formula & symmetry & case & functional & remark & polycrystalline longitudinal sound velocity [km/s] & transverse wave speed c_T in a polycrystalline solid [km/s] & Debye temperature from elastic wave velocities [K] & experiment \\
\hline
Cs2NiCl5 & P4/mmm, No. 123 & - & HSE06 hybrid DFT & - & 2.635 & 1.535 & 157.3 & - \\
NbRuCoTi & F-43m, No. 216 & - & PET-OMat-S (machine-learned potential) & not the ground state & 5.588 & 2.528 & 345.7 & - \\
Fr4CuBr3 & Cmmm, No. 65 & - & GGA-PBEsol & - & 1.850 & 0.985 & 89.61 & - \\
TiNiGe half-Heusler & - & - & SevenNet-l3i5 (machine-learned potential) & - & 6.011 & 2.823 & 385.0 & - \\
IrRe3 & Pm-3m, No. 221 & - & PET-OMat-S (machine-learned potential) & - & 5.240 & 2.860 & 386.3 & - \\
CoNi7 & Fm-3m & - & MEAM (force field) & - & 6.000 & 3.252 & 486.5 & - \\
cubic NbN & - & - & MACE-MPA-0 (machine-learned potential) & - & 7.220 & 2.813 & 426.6 & Debye temperature = 363 K (calorimetric, heat capacity); NbN (hexagonal epsilon-NbN, P63/mmc): longitudinal speed of sound = 8.77 km/s (ceramic, 300 K, ultrasonic interferometry), transverse speed of sound = 4.91 km/s (ceramic, 300 K, ultrasonic interferometry) \\
Ir7Cd & Fm-3m & on the lattice of Ir7Ga & r2SCAN meta-GGA & - & 5.516 & 3.055 & 418.7 & - \\
MoO2 & Pa-3, No. 205 & cell parameters taken from RuO2 & MACE-MPA-0 (machine-learned potential) & - & 8.686 & 3.933 & 612.2 & - \\
ZrAg3 & Pm-3m & on the lattice of VAg3 & PET-OMat-S (machine-learned potential) & - & 4.341 & 1.520 & 197.7 & - \\
EuCa2Sn4 & Immm, No. 71 & - & r2SCAN meta-GGA & - & 3.338 & 1.739 & 184.7 & - \\
Ru3Cd7 & Im-3m & - & SevenNet-0 (machine-learned potential) & - & 3.364 & 1.537 & 185.1 & - \\
spinel MgCo2O4 & - & - & PET-OMat-S (machine-learned potential) & - & 7.417 & 3.721 & 583.4 & - \\
Nb6CoPt & Pm-3, No. 200 & - & PET-OMat-S (machine-learned potential) & - & 5.583 & 3.000 & 387.5 & - \\
Lu2TeS & R3m & - & optB88-vdW & - & 4.014 & 2.286 & 265.3 & - \\
NbFe2 & Fd-3m, No. 227 & - & PET-OMat-S (machine-learned potential) & - & 5.074 & 2.657 & 374.2 & - \\